LiSr2(CN2)I3 (Fd-3m): theory against experiment

### Volume
| source | value | notes |
|---|---|---|
| r²SCAN | 25.01 Å³/atom | calculated |
| expt. | 24.54 Å³/atom | 293 K, diffraction |